Simulation summary

With PBEsol, we obtain for orthorhombic Mg3ZrAu2 (110) (space group Pmc21) (d_slab = 8.1 Å) a γ_surf of 1.27 J m⁻².
Calculations on monoclinic Tl5In3C6 (space group Pm) with PET-MAD-S 1.6 (machine-learned potential) yield a formation energy per atom of 1.27 eV/atom.
Calculations on tetragonal Cs2MgCl4 (100) (space group I4/mmm) (d_slab = 12.6 Å) with PBEsol yield an ionisation energy of 5.75 eV.
Calculations on monoclinic Ti6N5 (110) (space group C2/m) (d_slab = 12.8 Å) with BEEF-vdW yield a calculated E_g of 0.00 eV.
Calculations on tetragonal ordered Sr0.5Ca1.5Zn (space group P4/mmm) with r2SCAN-L (remark: doubtful: it includes the strain energy of another functional's geometry) yield a formation energy per atom of -0.15 eV/atom.
Calculations on RbKAgP (space group Amm2) with HSE06 yield a calculated largest E_g near the Fermi energy of 1.773 eV and a calculated ε(lowest unoccupied) − ε(highest occupied) of 1.773 eV.
Calculations on tetragonal TmFe2Si2 (100) (space group I4/mmm) (d_slab = 3.9 Å) with PBEsol (remark: doubtful) yield a near-Fermi-level density of states (DOS, window half-width ≈ 0.2 eV) of 2.520 states/eV per atom.
Calculations on tetragonal Cs4CrTe4 (110) (space group I-42m) (d_slab = 15.9 Å) with HSE06 (remark: doubtful: the step to a band edge, which was taken from another method's bands, may not hold here) yield an ionisation energy of 4.05 eV.
With HSE06, we obtain for the (100) surface of MgRh2Zn2 (space group P4/mbm) (6.9 Å film) (remark: doubtful: it includes the strain energy of another functional's geometry) a γ_surf of 1.58 J m⁻².
Calculations on hexagonal KSrSb (10-10) (space group P63/mmc) (d_slab = 20.0 Å) with SCAN+rVV10 yield a calculated E_g of 0.00 eV.
With PBEsol, we obtain for monoclinic Ca3Pd4Bi2 (space group C2/m) a Debye temperature from elastic constants of 202.5 K.
With HLE17, we obtain for the Na_Al^{0} defect in rhombohedral NaAlPb2O6 (space group R3) (40 atoms/cell) a net μ_spin per cell of 2.007 Bohr magnetons and a largest local magnetic moment (spin contribution) of 0.551 Bohr magnetons.
Calculations on tetragonal Sr2CuO2Cl2 (space group I4/mmm) with r²SCAN yield a unit-cell edge length a of 3.954 angstrom and a c-axis lattice parameter of 15.83 angstrom. Experiment gives it a = 3.972, c = 15.613 Å (K2NiF4-type body-centred tetragonal, 300 K, neutron diffraction).
Calculations on a sheet of LiTlCl4 (space group C2/m) (1 layer) with HSE06+BSE yield a binding energy E_b of the lowest-energy direct exciton of 1.966 eV and a lowest optically allowed excitonic transition energy of 1.898 eV.
With PET-MAD-S 1.6 (machine-learned potential), we obtain for TiNb3C2As2 (space group P3m1) a lowest optical-branch frequency at the BZ center (negative for an imaginary mode) of 107.7 cm⁻¹.
Calculations on a nanosheet of orthorhombic CaO4Cl2 (space group Ccce) (2L) with HSE06+D3 yield an ionisation energy of 5.65 eV.
With PBEsol, we obtain for the Re_Ni defect in Cu3Au-type MnNi3 (1 of 24 replaced) (remark: doubtful) a ΔE_sub of 0.27 eV.
With HSEsol+SOC, we obtain for hexagonal CuGe (11-20) (space group P63/mmc) (d_slab = 11.3 Å) a calculated E_g of 0.00 eV.
With PET-OMat-S (machine-learned potential), we obtain for tetragonal Mn4Co3Ni (space group I4/mmm) a formation energy per atom of -0.06 eV/atom.
With GAM, we obtain for the Sn_In defect in tetragonal Np2Ni2In (space group P4/mbm) (1 of 6 replaced) (remark: not the ground state) a near-Fermi-level density of states (DOS, window half-width ≈ 0.4 eV) of 2.529 states/eV per atom, a DOS spin polarization near E_F of 76.12 %, a net μ_spin per cell of 49.86 Bohr magnetons and a largest local magnetic moment (spin contribution) of 3.976 Bohr magnetons.
Calculations on orthorhombic Sc6Zn4CdSi (space group Cmmm) with MACE-MPA-0 (machine-learned potential) yield a compression modulus of 64 GPa.
Calculations on orthorhombic Fe4Co (010) (space group Fmmm) (d_slab = 7.9 Å) with HSEsol (remark: doubtful: it includes the strain energy of another functional's geometry) yield a γ_surf of 2.57 J m⁻².
With r²SCAN, we obtain for tetragonal Co2PdAl3 (110) (space group P4/mmm) (d_slab = 5.9 Å) a γ_surf of 1.97 J m⁻².
Calculations on tetragonal Ta2Nb (100) (space group I4/mmm) (d_slab = 8.2 Å) with HISS+SOC yield a calculated E_g of 0.00 eV.